First-principles data

Compound  Space group  Case  Theory  Remark  Result  measured
cubic Bi1 Gd1 Pd1  F-43m  -  DFT-LDA  -  lattice parameter along the a axis 6.598 Å  a = 6.68 Å (single crystal, XRD on crystal facets)
KLuW2O8  C2/c  -  RPBE  the highest of several in any direction  LO phonon frequency at Γ 897 cm⁻¹  -
CoTiO3  R-3  on the r2SCAN+U structure  r2SCAN0  -  calculated band gap E$_{g}$ 4.8 eV  band gap = 2.36 eV (powder, UV-vis absorption)
tetragonal Br5 Rb1 Sn2  I4/mcm  -  B3LYP  -  calculated band gap E$_{g}$ 3.7 eV  optical gap = 3.2 eV (powder, optical spectroscopy)
crednerite CuMnO$_{2}$  -  -  BLYP  -  lattice parameter along the a axis 5.914 Å; unit-cell parameter b 2.912 Å; unit cell dimension c 5.965 Å; beta 104.20 deg  a = 5.592, b = 2.883, c = 5.892 Å (on the paper's own axes)
tetragonal BiOI  P4/nmm  -  PBE+D3  -  V/N 24 Å^3/atom  volume = 24.16 Å³/atom (diffraction)
alpha-manganese molybdate  -  -  DFT (r2SCAN)  -  V/N 14 Å^3/atom  volume = 14.23 Å³/atom (diffraction)
zinc-blende CdSe  F-43m  -  r2SCAN+D4  -  rigidity modulus μ of the isotropic aggregate 15.0 GPa; polycrystalline elastic modulus E 41.0 GPa; isotropic Poisson's ratio 0.371; C$_{11}$ 64.2 GPa; C$_{12}$ 47.7 GPa; C$_{13}$ 47.7 GPa  CdSe (F-43m): Young's modulus = 53 GPa (film, on GaSb (211)B substrate, nanoindentation); CdSe (P63mc): shear modulus = 15.3 GPa, Poisson's ratio = 0.37
monoclinic Cl5 Pb2 Rb1  P2$_{1}$/c  -  AM05  -  lattice parameter along the a axis 8.993 Å; unit-cell parameter b 8.163 Å; unit cell dimension c 12.673 Å; beta 90.40 deg  -
antifluorite sodium telluride  -  at the r2SCAN+rVV10 geometry  QSGW  -  calculated band gap E$_{g}$ 4.7 eV  -
monoclinic TaNi$_{3}$  -  -  HSEsol  -  lattice parameter along the a axis 4.459 Å; unit-cell parameter b 5.004 Å; unit cell dimension c 8.494 Å; beta 100.95 deg  a = 4.532, b = 5.125, c = 8.632 Å (quoted cell, on the paper's own axes)
scheelite-type BaMoO4  I41/a  -  r2SCAN+D4  the highest of several in any direction  LO phonon frequency at Γ 915 cm⁻¹  -
chalcopyrite AgFeSe$_{2}$  I-42d  -  r2SCAN+rVV10  -  lattice parameter along the a axis 5.900 Å; unit cell dimension c 10.847 Å  -
cubic C6 Cr23  Fm-3m  -  optB86b-vdW  -  E$_{f}$ -0.1 eV per atom  formation enthalpy = -364.84 kJ/mol
LiZnN  F-43m  -  HSE06+D3  -  calculated band gap E$_{g}$ 2.1 eV  band gap = 1.91 eV (at an unstated temperature)
Ta$_{4}$AlC$_{3}$ MAX phase  -  -  BLYP  without LO-TO splitting  top zone-centre optical mode 638 cm⁻¹  highest zone-centre phonon = 685 cm⁻¹ (α, highest Raman-active mode, E1g, Raman spectroscopy)
cubic sodium molybdate  Fd-3m  -  DFT (r2SCAN)  -  static dielectric constant κ 6  static permittivity = 4.1 (ceramic, microwave, 13.394 GHz)
Heusler Co$_{2}$TiSi  -  -  r2SCAN+rVV10  -  lattice parameter along the a axis 5.701 Å  a = 5.733 Å (L2_1 Heusler, 300 K)
YAG (YAG)  Ia-3d  r²SCAN-relaxed geometry  B3LYP  -  calculated band gap E$_{g}$ 6.6 eV  band gap = 6.6 eV (garnet)
Cd2Re2O7  Fd-3m  -  r2SCANh  -  lattice parameter along the a axis 10.196 Å  a = 10.226 Å (Ca2Nb2O7 type, 298 K)
L12 FePd$_{3}$  Pm-3m  -  r2SCAN+rVV10  -  lattice parameter along the a axis 3.844 Å  a = 3.84 Å (L1_2 (AuCu3 type))
delta-MoN  P63mc  -  BLYP  -  Mo spin moment 0.00 μB  -
sulvanite (Cu$_{3}$VS$_{4}$)  -  -  r2SCAN0  the highest of several  LO phonon frequency at Γ 486 cm⁻¹  -
PbBiO2Cl  Cmcm  -  HSE06, corrected for spin-orbit coupling  -  calculated lowest direct bandgap 3.00 eV  optical gap = 2.45 eV (at an unstated temperature, by diffuse reflectance, on a powder)